Simulation summary

Crystal, Symmetry, Theory, Result, lab value
RbClF, I4/mmm, vdW-DF-cx, elastic stiffness coefficient c33 71.89 GPa; elastic stiffness coefficient c44 5.37 GPa; polycrystalline Poisson's ratio ν (Hill average) 0.305; longitudinal wave velocity of the polycrystalline aggregate 3.562 km s⁻¹; S-wave velocity of the polycrystalline material 1.888 km s⁻¹; elastic Debye temperature θD 216.0 K, -
hexagonal Pd3C, P6_322, PBEsol, elastic stiffness coefficient c33 287.2 GPa; elastic stiffness coefficient c44 77.87 GPa; polycrystalline Poisson's ratio ν (Hill average) 0.363; longitudinal wave velocity of the polycrystalline aggregate 5.261 km s⁻¹; S-wave velocity of the polycrystalline material 2.442 km s⁻¹; elastic Debye temperature θD 350.3 K, -
rhombohedral In2YRbI6, R3, PBEsol, elastic stiffness coefficient c33 11.46 GPa; elastic stiffness coefficient c44 4.43 GPa; polycrystalline Poisson's ratio ν (Hill average) 0.417; longitudinal wave velocity of the polycrystalline aggregate 1.837 km s⁻¹; S-wave velocity of the polycrystalline material 0.694 km s⁻¹; elastic Debye temperature θD 65.71 K, -
tetragonal FeBaP, P4/nmm, PBEsol, elastic stiffness coefficient c33 38.43 GPa; elastic stiffness coefficient c44 2.96 GPa; polycrystalline Poisson's ratio ν (Hill average) 0.291, -
trigonal PtLaSbO6, P312, PBEsol, elastic stiffness coefficient c33 165.8 GPa; elastic stiffness coefficient c44 59.59 GPa; polycrystalline Poisson's ratio ν (Hill average) 0.342; longitudinal wave velocity of the polycrystalline aggregate 5.422 km s⁻¹; S-wave velocity of the polycrystalline material 2.657 km s⁻¹; elastic Debye temperature θD 370.3 K, -
Ti4CuNi, P4/mmm, r2SCAN, elastic stiffness coefficient c33 173.0 GPa; elastic stiffness coefficient c44 83.82 GPa; polycrystalline Poisson's ratio ν (Hill average) 0.311; longitudinal wave velocity of the polycrystalline aggregate 6.177 km s⁻¹; S-wave velocity of the polycrystalline material 3.232 km s⁻¹; elastic Debye temperature θD 438.0 K, -
tetragonal Ca2AsH, P4/nmm, PBEsol, elastic stiffness coefficient c33 142.5 GPa; elastic stiffness coefficient c44 31.33 GPa; polycrystalline Poisson's ratio ν (Hill average) 0.201; longitudinal wave velocity of the polycrystalline aggregate 5.522 km s⁻¹; S-wave velocity of the polycrystalline material 3.378 km s⁻¹; elastic Debye temperature θD 413.8 K, -
rhombohedral RhTeBr, R3m, rVV10, elastic stiffness coefficient c33 40.28 GPa; elastic stiffness coefficient c44 8.38 GPa; polycrystalline Poisson's ratio ν (Hill average) 0.311, -
tetragonal Co2MoTi3, P4/mmm, PBEsol, elastic stiffness coefficient c33 324.7 GPa; elastic stiffness coefficient c44 49.51 GPa; polycrystalline Poisson's ratio ν (Hill average) 0.370; longitudinal wave velocity of the polycrystalline aggregate 5.978 km s⁻¹; S-wave velocity of the polycrystalline material 2.713 km s⁻¹; elastic Debye temperature θD 382.0 K, -
tetragonal BiAlNi2Ti2, I-42d, PBEsol, elastic stiffness coefficient c33 225.0 GPa; elastic stiffness coefficient c44 68.93 GPa; polycrystalline Poisson's ratio ν (Hill average) 0.268; longitudinal wave velocity of the polycrystalline aggregate 5.468 km s⁻¹; S-wave velocity of the polycrystalline material 3.081 km s⁻¹; elastic Debye temperature θD 400.1 K, -
hexagonal ordered TaW0.5Mo0.5S4, P-6m2, rev-vdW-DF2, elastic stiffness coefficient c33 58.21 GPa; elastic stiffness coefficient c44 11.71 GPa; polycrystalline Poisson's ratio ν (Hill average) 0.252, -
tetragonal CuTaTi, P4/nmm, PBEsol, elastic stiffness coefficient c33 244.5 GPa; elastic stiffness coefficient c44 82.77 GPa; polycrystalline Poisson's ratio ν (Hill average) 0.320; longitudinal wave velocity of the polycrystalline aggregate 4.836 km s⁻¹; S-wave velocity of the polycrystalline material 2.490 km s⁻¹; elastic Debye temperature θD 335.5 K, -
rhombohedral Sn4NiCo, R-3m, PBEsol, elastic stiffness coefficient c33 153.6 GPa; elastic stiffness coefficient c44 50.49 GPa; polycrystalline Poisson's ratio ν (Hill average) 0.308; longitudinal wave velocity of the polycrystalline aggregate 4.363 km s⁻¹; S-wave velocity of the polycrystalline material 2.300 km s⁻¹; elastic Debye temperature θD 285.1 K, -
ScAuIn, P-62m, PBEsol, elastic stiffness coefficient c33 122.9 GPa; elastic stiffness coefficient c44 68.09 GPa; polycrystalline Poisson's ratio ν (Hill average) 0.280; longitudinal wave velocity of the polycrystalline aggregate 4.248 km s⁻¹; S-wave velocity of the polycrystalline material 2.350 km s⁻¹; elastic Debye temperature θD 287.6 K, -
NbCo3, R-3m, PBEsol, elastic stiffness coefficient c33 495.4 GPa; elastic stiffness coefficient c44 122.3 GPa; polycrystalline Poisson's ratio ν (Hill average) 0.280; longitudinal wave velocity of the polycrystalline aggregate 6.780 km s⁻¹; S-wave velocity of the polycrystalline material 3.750 km s⁻¹; elastic Debye temperature θD 550.5 K, -
tetragonal Ga2SiSe, I-42d, PBEsol, elastic stiffness coefficient c33 96.50 GPa; elastic stiffness coefficient c44 41.97 GPa; frequency of the highest optical mode at Γ in the computed cell 407.2 cm-1; polycrystalline Poisson's ratio ν (Hill average) 0.276; longitudinal wave velocity of the polycrystalline aggregate 4.953 km s⁻¹; S-wave velocity of the polycrystalline material 2.753 km s⁻¹, -
rhombohedral Ag8LaTe6, R-3, r2SCAN, elastic stiffness coefficient c33 45.05 GPa; elastic stiffness coefficient c44 9.64 GPa; polycrystalline Poisson's ratio ν (Hill average) 0.318; longitudinal wave velocity of the polycrystalline aggregate 2.350 km s⁻¹; S-wave velocity of the polycrystalline material 1.215 km s⁻¹; elastic Debye temperature θD 134.4 K, -
tetragonal Ag4Au4Pd, I4/mmm, PBEsol, elastic stiffness coefficient c33 185.7 GPa; elastic stiffness coefficient c44 63.55 GPa; polycrystalline Poisson's ratio ν (Hill average) 0.372; longitudinal wave velocity of the polycrystalline aggregate 3.748 km s⁻¹; S-wave velocity of the polycrystalline material 1.689 km s⁻¹; elastic Debye temperature θD 222.8 K, -
Ta4GaGeC2, P-6m2, PBEsol, elastic stiffness coefficient c33 298.6 GPa; elastic stiffness coefficient c44 173.0 GPa; polycrystalline Poisson's ratio ν (Hill average) 0.286; longitudinal wave velocity of the polycrystalline aggregate 5.200 km s⁻¹; S-wave velocity of the polycrystalline material 2.848 km s⁻¹; elastic Debye temperature θD 392.5 K, -
tetragonal Ga3MgBa, I-4m2, r2SCAN, elastic stiffness coefficient c33 78.43 GPa; elastic stiffness coefficient c44 46.18 GPa; polycrystalline Poisson's ratio ν (Hill average) 0.211; longitudinal wave velocity of the polycrystalline aggregate 4.215 km s⁻¹; S-wave velocity of the polycrystalline material 2.552 km s⁻¹; elastic Debye temperature θD 292.5 K, -
trigonal Al2InPSb2, P3m1, LDA, elastic stiffness coefficient c33 117.9 GPa; elastic stiffness coefficient c44 26.82 GPa; polycrystalline Poisson's ratio ν (Hill average) 0.282; Vickers hardness predicted by an empirical model 4.521 GPa; longitudinal wave velocity of the polycrystalline aggregate 4.666 km s⁻¹; S-wave velocity of the polycrystalline material 2.572 km s⁻¹, -
trigonal NiCa2C2, P-3m1, PBEsol, elastic stiffness coefficient c33 407.0 GPa; elastic stiffness coefficient c44 8.62 GPa; polycrystalline Poisson's ratio ν (Hill average) 0.364, -
PdZrSb2, P4/nmm, PBEsol, elastic stiffness coefficient c33 146.0 GPa; elastic stiffness coefficient c44 51.22 GPa; polycrystalline Poisson's ratio ν (Hill average) 0.331; longitudinal wave velocity of the polycrystalline aggregate 4.349 km s⁻¹; S-wave velocity of the polycrystalline material 2.186 km s⁻¹; elastic Debye temperature θD 266.3 K, -
tetragonal Y2Si2O7, P4_32_12, PBEsol, elastic stiffness coefficient c33 310.2 GPa; elastic stiffness coefficient c44 45.72 GPa; frequency of the highest optical mode at Γ in the computed cell 1017 cm-1; polycrystalline Poisson's ratio ν (Hill average) 0.309; longitudinal wave velocity of the polycrystalline aggregate 7.542 km s⁻¹; S-wave velocity of the polycrystalline material 3.966 km s⁻¹, Y2Si2O7 (C2/m): Poisson's ratio = 0.32